DFT results

| compound | symmetry | case | functional | remark | result | experiment |
|---|---|---|---|---|---|---|
| orthorhombic distrontium silicide | - | (010) plane strained biaxially by +1.5% | HSE06@PBE | - | computed minimum direct energy gap 0.879 eV | - |
| AlB3N4 | #115 | +3% (110) biaxial strain, out-of-plane dimension fixed | SCAN | - | hole effective mass mh* harmonically averaged over directions 0.729 m_e; strain energy 29.30 meV per atom; direction-averaged in-plane stress σip (positive for tension) 21.58 GPa | - |
| MgZnO2 | P3m1 | - | WC | doubtful: it includes the strain energy of another functional's geometry | ΔHf -2.07 eV per atom | - |
| Hf4S5Te3 | #6 | +3% strain along [010], no Poisson relaxation | rev-vdW-DF2 | doubtful | mean density of states in a window of roughly ±0.4 eV centred on EF 0.106 states/eV per atom | - |
| rutile iridium(IV) oxide | - | - | PET-MAD-S 1.6 (machine-learned potential) | - | volume per atom 10.6 Å³/atom | volume 10.68 Å³/atom (diffraction) |
| sodium metagermanate (Na2GeO3) | #36 | - | LDA | - | volume per atom 13.1 Å³/atom | volume 13.78 Å³/atom (diffraction) |
| Co2NiFe | #139 | - | PET-OMat-S (machine-learned potential) | - | elastic modulus C44 126.0 GPa; νH 0.290; polycrystalline longitudinal sound velocity 5.681 km/s; transverse sound velocity vt of the polycrystalline aggregate 3.089 km/s; Debye temperature from elastic constants 460.7 K | - |
| FePtPd | #156 | - | PBE | not the ground state | mean density of states in a window of roughly ±0.2 eV centred on EF 0.791 states/eV per atom; mean Fermi speed 4.531 10⁵ m/s; spin polarization near the Fermi level -52.99 %; highest spin moment of any atom 3.029 μB; isotropically averaged Drude plasma energy 6.453 eV; Drude ħω_p (ab-plane component) 7.103 eV | - |
| InAuN2 | #166 | - | vdW-DF-cx | - | volume per atom 12.6 Å³/atom | - |
| Bi3MnNbO9 | P21 | - | PBE+U | - | computed gap between occupied and unoccupied bands at the sampled k-points (may overestimate the band gap, reported as 0 below 0.1 eV) 0.84 eV | - |
| CdPbAs2 | P-4m2 | at 2 GPa | PBE | doubtful | mean density of states in a window of roughly ±0.2 eV centred on EF 0.147 states/eV per atom | - |
| BiSb3Se6 | - | nanosheet | PBEsol | doubtful: the cells may differ in a second way, such as a distortion that only some of them made, so their differences needn't come from the stated change | E_vac − E_VBM 5.21 eV | - |